Computed values

Experiment gives ZrSe3 (P21/m) an optical gap of 1.25 eV (ZrSe3 type). With HSE06 hybrid DFT, we obtain for zirconium triselenide (ZrSe3) (P21/m) a calculated band gap of 1.33 eV.
When BeO (P63mc) is measured, the band gap is 10.6 eV (wurtzite). Calculations on wurtzite beryllium oxide (P63mc) with HSEsol yield a calculated band gap of 9.68 eV.
With QSGW with the vertex, we obtain for Zn2MoO4(TeO3) (P21) (on the r2SCAN structure) a calculated band gap of 6.40 eV.
With HSE06 hybrid DFT, we obtain for MnP-type IrSi (Pnma) a calculated band gap of 0.00 eV.
Calculations on Ag5CsTe3 (P42/mnm) (at the r2SCAN+rVV10 geometry) with LC-ωPBE yield a calculated band gap of 4.47 eV.
Calculations on tolbachite (copper(II) chloride) with vdW-DF3-opt2 yield a calculated band gap of 0.36 eV.
With an optimally tuned hybrid with spin-orbit coupling, we obtain for BaNaP3O9 (P212121) (r2SCAN-optimized structure) a calculated band gap of 9.71 eV.
Calculations on Pb7O4(BO3)Br3 (C2/c) (on the r2SCAN structure) with HSE06 hybrid DFT yield a calculated band gap of 2.82 eV.
When Ba2BiInS5 (Cmc21) is measured, the band gap is 1.55 eV. With HSE06 hybrid DFT, we obtain for Ba2BiInS5 (Cmc21) a calculated band gap of 2.35 eV.
Measurements on FeCr2O4 (Fddd) find a band gap of 2.5 eV (single crystal, 10 K, optical conductivity onset from reflectivity). With LAK, we obtain for chromite (FeCr2O4) a calculated band gap of 0.85 eV.
Calculations on scheelite calcium tungstate with r2SCAN meta-GGA yield a calculated band gap of 4.58 eV.
With HSE06 hybrid DFT, we obtain for rubidium carbonate (Rb2CO3) (P21/c) a calculated band gap of 4.95 eV.
Calculations on monazite europium phosphate with HSEsol yield a calculated band gap of 3.09 eV.
With HSE06+D3, we obtain for farringtonite magnesium phosphate a calculated band gap of 7.27 eV.
Experiment gives SmScO3 (Pnma) a band gap of 5.55 eV (film, ellipsometry). With PBEsol with its own U and V, we obtain for samarium scandate (SmScO3) (Pnma) (r2SCAN-optimized structure) (remark: 4f levels left out) a calculated band gap of 5.05 eV.
With HSEsol, we obtain for YNiSb (F-43m) a calculated band gap of 0.45 eV.